Simulation summary

With r2SCAN+D3(BJ), we obtain for In₃Te₄ in R3̄m (shear strain of +4.5% between the [112̄0] and [0001] directions) a density of states within about 0.2 eV of the Fermi level of 0.194 states/eV per atom, an energy relative to the unstrained cell of 2.036 meV/atom and a shear stress of 0.464 GPa.
Calculations on RuCuAl4 in C2/m with DFT-LDA yield a density of states within about 0.2 eV of the Fermi level of 0.213 states/eV per atom.
Calculations on Ti₂Al₃Co₃ in R3̄m with PET-OMat-S (machine-learned potential) yield an elastic constant C44 of 70.79 GPa, a Poisson's ratio (Hill average) of 0.266, a longitudinal speed of sound in a polycrystal of 6.639 km/s, a transverse speed of sound in a polycrystal of 3.750 km/s and an elastic Debye temperature of 522.7 K.
With DFT (PBEsol), we obtain for KHCl2 in R-3m (on the lattice of KHBr2) an elastic constant C33 of 14.43 GPa, an elastic constant C44 of 2.31 GPa, a Poisson's ratio (Hill average) of 0.209, a longitudinal speed of sound in a polycrystal of 2.446 km/s, a transverse speed of sound in a polycrystal of 1.483 km/s and an elastic Debye temperature of 148.0 K.
With LDA+U, we obtain for Cd₂Mn₂SSe₃ in P1 (+2.4% uniaxial strain parallel to [001]) a net magnetic moment of 0.00 μB per atom.
With r2SCAN+rVV10, we obtain for MgZrRhIn in F4̄3m a mean electron effective mass of 0.76 electron masses.
With hybrid DFT (HSE06), we obtain for RbKCl2F12 in R-3 (+1% biaxial strain in the (11-20) plane) a computed band gap of 4.66 eV.
With HISS, we obtain for YRuPO in P4/nmm ((001) in-plane biaxial strain of -1%) a computed band gap of 0.00 eV.
With DFT (r2SCAN), we obtain for GeSi7C2 in R3m (-0.5% biaxial strain in the (11-20) plane) a volume of 16.3 Å³ per atom.
With r2SCAN+SOC, we obtain for NaFeH₃ in P6₃/mmc (up-up-down-down antiferromagnetic order) a largest spin moment on one atom of 1.722 μB and a largest orbital moment on one atom, in size of 0.098 μB.
With DFT (PBEsol), we obtain for NaBaZnBi in F4̄3m a volume of 31.3 Å³ per atom.
With DFT (r2SCAN), we obtain for Mn4Si7 in P-4c2 (+1.6% uniaxial strain along [001]) a computed smallest direct gap of 1.037 eV. Experimentally, Mn4Si7 (P-4c2) has a smallest direct gap of 0.9 eV (film, optical absorption).
With BEEF-vdW, we obtain for CoPd₂Ni₆ in C2/m a net magnetic moment of 0.71 μB per atom.
With PBEsol+SOC, we obtain for CaAgGa₃ in I4mm a density of states within about 0.2 eV of the Fermi level of 0.347 states/eV per atom.
Calculations on Ca₃ZnO in Pm3̄m ((110) in-plane biaxial strain of +2%) with DFT-LDA yield a density of states within about 0.2 eV of the Fermi level of 0.731 states/eV per atom, an energy relative to the unstrained cell of 5.530 meV/atom and a mean in-plane stress, positive in tension of 2.209 GPa.
With PET-OMat-S (machine-learned potential), we obtain for VAu in P4/mmm a bulk modulus of 148 GPa.